Simulation summary

| formula | space group | case | functional | result | measured |
|---|---|---|---|---|---|
| LAO (LaAlO$_{3}$) | Imma | - | PBEsol | volume 10.8 Å³/atom | LaAlO3 (Pm-3m): volume = 11.08 Å³/atom (diffraction) |
| IrRhCo$_{2}$ | Cm | [010] axis strained uniaxially by +2% | optB88-vdW | magnetic moment 0.60 μB/atom | - |